Calculated properties

We ran anisotropic Eliashberg theory in r2SCAN on HfTcB2 in Pnma and found that its r2SCAN superconducting critical temperature from the anisotropic Eliashberg equations is 1.1 K.
When intermetallic ScZr₂Bi in Cmcm is calculated with anisotropic Eliashberg theory in r2SCAN, the r2SCAN superconducting critical temperature from the anisotropic Eliashberg equations is 1.3 K.
We ran anisotropic Eliashberg theory in r2SCAN on intermetallic Cu₃Zn₄Ga in P6̄m2 and found that its r2SCAN superconducting critical temperature from the anisotropic Eliashberg equations is 0.0 K.
When BaPb6Sn2 in P4/mmm is calculated with anisotropic Eliashberg theory in r2SCAN, the r2SCAN superconducting critical temperature from the anisotropic Eliashberg equations is 3.1 K.
We ran anisotropic Eliashberg theory in r2SCAN on famatinite-type Cu₃SbSe₄ and found that its r2SCAN superconducting critical temperature from the anisotropic Eliashberg equations is 0.0 K.
When TaGe (tantalum germanide) in Pnma is calculated with anisotropic Eliashberg theory in r2SCAN, the r2SCAN superconducting critical temperature from the anisotropic Eliashberg equations is 10.0 K.
When rock-salt ScS in Fm-3m is calculated with anisotropic Eliashberg theory in r2SCAN, the r2SCAN superconducting critical temperature from the anisotropic Eliashberg equations is 8.8 K. As measured, ScS (Fm-3m) has a superconducting temperature of 4.8 K (by specific heat, on a polycrystal).
When Nb₃MoSe₈ (niobium molybdenum selenide) in Pm is calculated with anisotropic Eliashberg theory in r2SCAN, the r2SCAN superconducting critical temperature from the anisotropic Eliashberg equations is 19.7 K.
When Mg3Ag3Ga8 in Immm is calculated with anisotropic Eliashberg theory in r2SCAN, the r2SCAN superconducting critical temperature from the anisotropic Eliashberg equations is 0.2 K.
When HfTi₅N₅ (hafnium titanium nitride) in C2/m is calculated with anisotropic Eliashberg theory in r2SCAN, the r2SCAN superconducting critical temperature from the anisotropic Eliashberg equations is 3.5 K.
When Pd₅Si₂ (palladium silicide) in C2/c is calculated with anisotropic Eliashberg theory in r2SCAN, the r2SCAN superconducting critical temperature from the anisotropic Eliashberg equations is 0.2 K.
We ran anisotropic Eliashberg theory in r2SCAN on Sc5O7 in C2/m and found that its r2SCAN superconducting critical temperature from the anisotropic Eliashberg equations is 0.0 K.
When Zr2CuSi4 in Cmcm is calculated with anisotropic Eliashberg theory in r2SCAN, the r2SCAN superconducting critical temperature from the anisotropic Eliashberg equations is 0.0 K.
When Ho5S4 in R-3m is calculated with anisotropic Eliashberg theory in r2SCAN, the r2SCAN superconducting critical temperature from the anisotropic Eliashberg equations is 1.9 K.
When Sc₂Hf₃N₄ (scandium hafnium nitride) in P3̄m1 is calculated with anisotropic Eliashberg theory in r2SCAN, the r2SCAN superconducting critical temperature from the anisotropic Eliashberg equations is 1.3 K.
We ran anisotropic Eliashberg theory in r2SCAN on Sc₂BiO (scandium bismuth oxide) in P4/nmm and found that its r2SCAN superconducting critical temperature from the anisotropic Eliashberg equations is 0.2 K.
When ZrTi2O in Cmmm is calculated with anisotropic Eliashberg theory in r2SCAN, the r2SCAN superconducting critical temperature from the anisotropic Eliashberg equations is 0.2 K.
When La₂InGe₂ (lanthanum indium germanide) in P4/mbm is calculated with anisotropic Eliashberg theory in r2SCAN, the r2SCAN superconducting critical temperature from the anisotropic Eliashberg equations is 1.1 K.
We ran anisotropic Eliashberg theory in r2SCAN on Hf₂CS MAX phase and found that its r2SCAN superconducting critical temperature from the anisotropic Eliashberg equations is 0.0 K.
We ran anisotropic Eliashberg theory in r2SCAN on Sc₃SbTe₂ in C2/c and found that its r2SCAN superconducting critical temperature from the anisotropic Eliashberg equations is 0.1 K.
We ran anisotropic Eliashberg theory in r2SCAN on ScTi2N3 in P-3m1 and found that its r2SCAN superconducting critical temperature from the anisotropic Eliashberg equations is 5.1 K.
When rock salt zirconium nitride is calculated with anisotropic Eliashberg theory in r2SCAN, the r2SCAN superconducting critical temperature from the anisotropic Eliashberg equations is 14.3 K. When it is measured, the superconducting temperature is 10 K.
When LuPdAl in P-62m is calculated with anisotropic Eliashberg theory in r2SCAN, the r2SCAN superconducting critical temperature from the anisotropic Eliashberg equations is 0.5 K.
We ran anisotropic Eliashberg theory in r2SCAN on CrB-type tungsten monoboride and found that its r2SCAN superconducting critical temperature from the anisotropic Eliashberg equations is 6.0 K. Measurements on it find a superconducting temperature of 2.8 K (by magnetic measurements).